{"formula": "monoclinic BaFeO3", "sg": "C2/m, #12", "observed": "BaFeO3 (cubic perovskite, Pm-3m): saturation moment per atom 0.7 μB (powder, in a saturating field, magnetisation)", "xc": "r²SCAN", "remark": "the magnetic order is undecided", "largest atomic moment [μB]": 3.68, "magnetisation [T]": 0.00}
{"formula": "tetragonal MnWO4", "sg": "I4_1/a, #88", "observed": "MnWO4 (P2/c): ordered moment 4.42 μB (for Mn)", "xc": "r²SCAN+U", "largest atomic moment [μB]": 4.41, "magnetisation [T]": 0.00, "lead of parallel spins over the best other order [meV per magnetic atom]": -2}
{"formula": "tetragonal GdRe4Si2", "sg": "P4_2/mnm, #136", "xc": "r²SCAN", "remark": "the magnetic order is undecided", "largest atomic moment [μB]": 7.05, "magnetisation [T]": 0.00, "size of the spin polarisation at Fermi level [%]": 0.0, "lead of parallel spins over the best other order [meV per magnetic atom]": -1}
{"formula": "CrSb3O6", "sg": "Ima2", "xc": "r²SCAN+U", "largest atomic moment [μB]": 2.43, "magnetisation [T]": 0.00, "lead of parallel spins over the best other order [meV per magnetic atom]": -40}
{"formula": "1T-VSeS", "xc": "r²SCAN+rVV10", "remark": "the magnetic order is undecided", "largest atomic moment [μB]": 1.12, "magnetisation [T]": 0.21, "lead of parallel spins over the best other order [meV per magnetic atom]": 3}
{"formula": "tetragonal Cs2CoAuF6", "sg": "I4/mmm, #139", "xc": "r²SCAN+U", "remark": "the magnetic order is undecided", "largest atomic moment [μB]": 2.51, "magnetisation [T]": 0.00, "lead of parallel spins over the best other order [meV per magnetic atom]": 0.0}
{"formula": "cubic CoNiGa2", "sg": "Fm-3m, #225", "xc": "r²SCAN", "largest atomic moment [μB]": 1.18, "magnetisation [T]": 0.33, "size of the spin polarisation at Fermi level [%]": 23, "lead of parallel spins over the best other order [meV per magnetic atom]": 35}
{"formula": "monoclinic Fe(OH)3·H2O", "sg": "Cc, #9", "xc": "r²SCAN+U+rVV10", "largest atomic moment [μB]": 4.00, "magnetisation [T]": 0.00, "lead of parallel spins over the best other order [meV per magnetic atom]": -119}